formula  symmetry  method  result  expt.
NiCuAl2  P3m1, no. 156  SevenNet-0 (machine-learned potential)  G_VRH 36.42 GPa; E_Hill 100.6 GPa; elastic stiffness c11 186.2 GPa; elastic stiffness c12 121.0 GPa; elastic stiffness c13 104.1 GPa; elastic stiffness c33 233.7 GPa  -
NbSiC2  R3m, no. 160  PET-OMat-S (machine-learned potential)  G_VRH 79.20 GPa; E_Hill 207.8 GPa; elastic stiffness c11 326.3 GPa; elastic stiffness c12 108.7 GPa; elastic stiffness c13 101.1 GPa; elastic stiffness c33 383.3 GPa  -
RuCoPdNi  Pmmm, no. 47  PET-OMat-S (machine-learned potential)  G_VRH 86.46 GPa; E_Hill 225.1 GPa; νH 0.302; vL (polycrystal) 5.383 km s⁻¹; transverse wave speed cT in a polycrystalline solid 2.867 km s⁻¹; Debye temperature from elastic wave velocities 407.4 K  -
zinc-blende CdS  F-43m  DFT (PBEsol)  G_VRH 17.50 GPa; E_Hill 47.95 GPa; elastic stiffness c11 74.11 GPa; elastic stiffness c12 54.84 GPa; elastic stiffness c44 26.09 GPa  CdS (P63mc): shear modulus 15 GPa, Young's modulus 45 GPa
Ge3Sn  P-4m2  MACE-MPA-0 (machine-learned potential)  G_VRH 25.42 GPa; E_Hill 66.39 GPa; elastic stiffness c11 93.60 GPa; elastic stiffness c12 30.67 GPa; elastic stiffness c13 45.84 GPa; elastic stiffness c33 81.05 GPa  -
Cd2HgTe3  Imm2  SevenNet-0 (machine-learned potential)  G_VRH 10.05 GPa; E_Hill 27.45 GPa; νH 0.366; vL (polycrystal) 2.791 km s⁻¹; transverse wave speed cT in a polycrystalline solid 1.282 km s⁻¹; Debye temperature from elastic wave velocities 129.6 K  -
LiCrO2  C2/m  DFT-LDA  G_VRH 88.97 GPa; E_Hill 222.2 GPa; largest local spin magnetic moment μ_spin 2.094 Bohr magnetons; νH 0.249; vL (polycrystal) 7.534 km s⁻¹; transverse wave speed cT in a polycrystalline solid 4.358 km s⁻¹  LiCrO2 (R-3m): ordered moment 2.68 μB (for Cr, neutron diffraction)
ordered AlP0.75As0.25  Pmm2, no. 25  DFT-LDA  G_VRH 45.47 GPa; E_Hill 116.0 GPa; νH 0.275; Vickers hardness (empirical model) 6.865 GPa; vL (polycrystal) 7.281 km s⁻¹  -
cubic zirconium oxysulfide  -  DFT (PBE)  G_VRH 52.40 GPa; E_Hill 138.7 GPa; elastic stiffness c11 199.2 GPa; elastic stiffness c12 97.11 GPa; elastic stiffness c44 53.31 GPa  -
GeSi7  P-4m2  PET-OMat-S (machine-learned potential)  G_VRH 58.79 GPa; E_Hill 142.9 GPa; elastic stiffness c11 171.6 GPa; elastic stiffness c12 26.94 GPa; elastic stiffness c13 53.59 GPa; elastic stiffness c33 142.1 GPa  -
SnMoS4  P-6m2, no. 187  vdW-DF-C09  G_VRH 28.38 GPa; E_Hill 73.25 GPa; elastic stiffness c11 188.2 GPa; elastic stiffness c12 62.80 GPa; elastic stiffness c13 15.54 GPa; elastic stiffness c33 60.25 GPa  -
Ge3Hf3N8  P-6, no. 174  PET-OMat-S (machine-learned potential)  G_VRH 34.98 GPa; E_Hill 96.89 GPa; elastic stiffness c11 189.3 GPa; elastic stiffness c12 129.0 GPa; elastic stiffness c13 92.47 GPa; elastic stiffness c33 261.9 GPa  -